Simulation summary

LiSbPoO6 (space group P312) by vdW-DF-cx → energy of formation -1.16 eV per atom
CuSe (space group P4/nmm, No. 129) by r²SCAN → energy of formation -0.13 eV per atom [measured: CuSe (P63/mmc): formation enthalpy = -39.6 kJ/mol (at 298 K, by calorimetry)]
Br₂O (space group I4₁/amd, No. 141) by r2SCAN+rVV10 → energy of formation 0.27 eV per atom
Cd₂Pd (space group Pnma, No. 62) by r²SCAN → energy of formation -0.33 eV per atom
Bi₂CuKS₄ (space group Cm, No. 8) by r2SCAN+rVV10 → energy of formation -0.63 eV per atom
Mg₂PbRh₄Tl (space group P4/mmm, No. 123) by r²SCAN → energy of formation -0.35 eV per atom
BeFHO (space group Pna2₁, No. 33) by r2SCAN+rVV10 → energy of formation -2.51 eV per atom
CsGe₂I₆Tl (space group R3, No. 146) by r2SCAN+rVV10 → energy of formation -0.68 eV per atom
ilmenite NiO₃Ti by r2SCAN+U → energy of formation -2.48 eV per atom [measured: formation enthalpy = -1202.4 kJ/mol (298 K)]
N₃Na (space group I4̄m2, No. 119) by r²SCAN → energy of formation -0.06 eV per atom [measured: N3Na (R-3m): formation enthalpy = 21.7 kJ/mol (298.15 K)]
GeTiV (space group I4/mmm, No. 139) by r²SCAN → energy of formation -0.63 eV per atom
CI₂O₃Pb₂ (space group P4/mbm, No. 127) by r2SCAN+rVV10 → energy of formation -1.23 eV per atom